Calculated properties

## eulytite (bismuth orthosilicate)
r2SCANh results
volume per atom: 14.4 Å³/atom
expt.: volume 14.38 Å³/atom (diffraction)

## witherite (BaCO3) (Pnma)
B3LYP results
volume per atom: 16.0 Å³/atom
expt.: volume 15.19 Å³/atom (diffraction)

## brucite (MDH)
PET-MAD (a learned potential that was trained on r2SCAN), at its own relaxed structure and not DFT's results
volume per atom: 8.0 Å³/atom
expt.: volume 8.20 Å³/atom (diffraction)

## jacobsite (manganous ferrite)
rVV10 results
volume per atom: 10.8 Å³/atom
expt.: volume 10.96 Å³/atom (diffraction)

## strontium zirconium trioxide (SrZrO3) (Pnma)
r2SCAN+D4 results
volume per atom: 13.8 Å³/atom
expt.: volume 13.79 Å³/atom (diffraction)

## boron subphosphide (B6P) (R-3m)
vdW-DF2 results
volume per atom: 8.9 Å³/atom

## chromic sulphate (Cr2(SO4)3) (R-3)
rVV10 results
volume per atom: 12.6 Å³/atom
expt.: volume 12.30 Å³/atom (diffraction)

## haydeeite (Cu3Mg(OH)6Cl2)
revPBE+D3 results
volume per atom: 10.7 Å³/atom
expt.: volume 10.88 Å³/atom (293 K, diffraction)

## B2 TmAu
MACE-MPA-0 (a learned potential that was trained on PBE), at its own relaxed structure and not DFT's results
volume per atom: 22.5 Å³/atom
expt.: volume 21.73 Å³/atom (diffraction)

## K2Au2SnS4 (P-1)
r2SCANh results
volume per atom: 27.6 Å³/atom
expt.: volume 26.85 Å³/atom (diffraction)

## CoBr2 (P-3m1)
PBE+D3 results
remark: D3 may have made this false
volume per atom: 23.7 Å³/atom

## antifluorite sodium monosulfide
revPBE results
volume per atom: 24.7 Å³/atom
expt.: volume 23.39 Å³/atom (diffraction)

## hexagonal erbium disilicide
LAK results
volume per atom: 18.6 Å³/atom

## Cs2Hg3S4 (Ibam)
rev-vdW-DF2 results
volume per atom: 29.5 Å³/atom
expt.: volume 29.19 Å³/atom (293 K, diffraction)

## Zn3In2S6 (P3m1)
revTPSS results
volume per atom: 21.7 Å³/atom
expt.: volume 22.29 Å³/atom (diffraction)

## MgAgAs-type hafnium nickel stannide
PET-OMATPES (a learned potential that was trained on r2SCAN), at its own relaxed structure and not DFT's results
volume per atom: 18.6 Å³/atom
expt.: volume 18.77 Å³/atom (diffraction)

## D022 TiAl3 (I4/mmm)
revPBE results
volume per atom: 16.2 Å³/atom

## filled skutterudite CaFe4Sb12
revPBE+D3 results
volume per atom: 21.6 Å³/atom

## Re2C (P63/mmc)
PBEsol, at 300 K with vibrations, on the crystal relaxed again in that results
volume per atom: 11.4 Å³/atom

## neodymium ditelluride (NdTe2) (P4/nmm)
HSE06 hybrid DFT results
volume per atom: 30.6 Å³/atom
expt.: volume 29.30 Å³/atom (diffraction)

## rock-salt cadmium monoxide
r2SCANh results
volume per atom: 12.9 Å³/atom
expt.: volume 12.94 Å³/atom (diffraction)

## full-Heusler LiPd2Ge
r2SCAN+D4 results
volume per atom: 13.6 Å³/atom

## Mo5Ge3 (P63/mcm)
MS2 results
volume per atom: 15.0 Å³/atom

## HoRh2 (Fd-3m)
OFR2 results
volume per atom: 17.1 Å³/atom
expt.: volume 17.06 Å³/atom (diffraction)